Calculated properties

Crystal	Symmetry	Case	Theory	Remark	Result	experiment
RbReO3Cl	#11	-	GGA-PBEsol	doubtful: it relaxed to a cell whose proportions differ from the given one's by over 8%	density of states within about 0.4 eV of the Fermi level 0.297 states/eV per atom; spin polarisation near the Fermi level -2.49 %; largest spin moment on one atom 0.105 μB	-
CoPd	#221	constrained to the CoNi lattice	PBEsol+DMFT	-	calculated band gap 0.00 eV	unstrained Pd0.5Co0.5 (alloy): band gap 0 eV (metallic, no gap)
stannite Cu2HgSnS4	-	pressurized to 4 GPa	HSE	-	calculated smallest direct gap 0.836 eV; median energy of the optical transitions 4.923 eV	Cu2HgSnS4 (I-42m) at ambient pressure: band gap 0.83 eV (powder, UV/Vis/NIR diffuse reflectance)
L12 FePd3	-	↑↓↑↓ spin stacking of (111) planes	MS1	-	magnetic moment 0.00 μB/atom	FePd3 (Cu3Au type, Pm-3m): saturation moment per atom 1.1 μB (polycrystal, atomically ordered, extrapolated to 0 K, magnetisation)
ZrSeTe	#8	-	TM	-	calculated band gap 0.00 eV	-
Pb2Te5	#12	-	WC	doubtful: it relaxed to a cell whose proportions differ from the given one's by over 8%	formation energy -0.08 eV/atom	-
KInC2O6	#148	-	r²SCAN	-	formation energy -1.77 eV/atom	-
YCdAsO	#129	-	GGA-PBEsol	doubtful	mean electronic relative permittivity 11.89; long-wavelength refractive index (mean over directions) 3.449	-
SrPb4Se4S	#71	(100)-plane biaxial strain: -2%	HSE	-	calculated band gap 1.17 eV	-
Pb3STeSe	#12	-	HSE	-	lattice constant a 22.83 Å; lattice constant b 4.397 Å; lattice constant c 7.626 Å; density 7.917 g/cm³; mean distance to the nearest neighbour 3.065 Å; β of the conventional cell 109.5 °	-
BaSbO3	#12	-	SevenNet-l3i5 (machine-learned potential)	-	volume 15.8 Å³/atom	-
TiRh7	#225	(110)-plane biaxial strain: -1%	r²SCAN+SOC	-	volume 13.6 Å³/atom	-
NbMo3Se7Te	#156	biaxially strained by +2% in the (0001) plane, cell otherwise fixed	rev-vdW-DF2	-	calculated band gap 0.00 eV	-
CsLi3Ta4Se12	#204	-	MACE-MPA-0 (machine-learned potential)	-	lowest optical phonon at the zone centre (negative if imaginary) -60.69 cm⁻¹	-
AuCu4NiSn2	#38	-	r²SCAN	-	density of states within about 0.2 eV of the Fermi level 0.380 states/eV per atom	-
GeSiC	#46	pressurized to 9 GPa	PET-OMAD-S (machine-learned potential)	-	volume 12.6 Å³/atom	-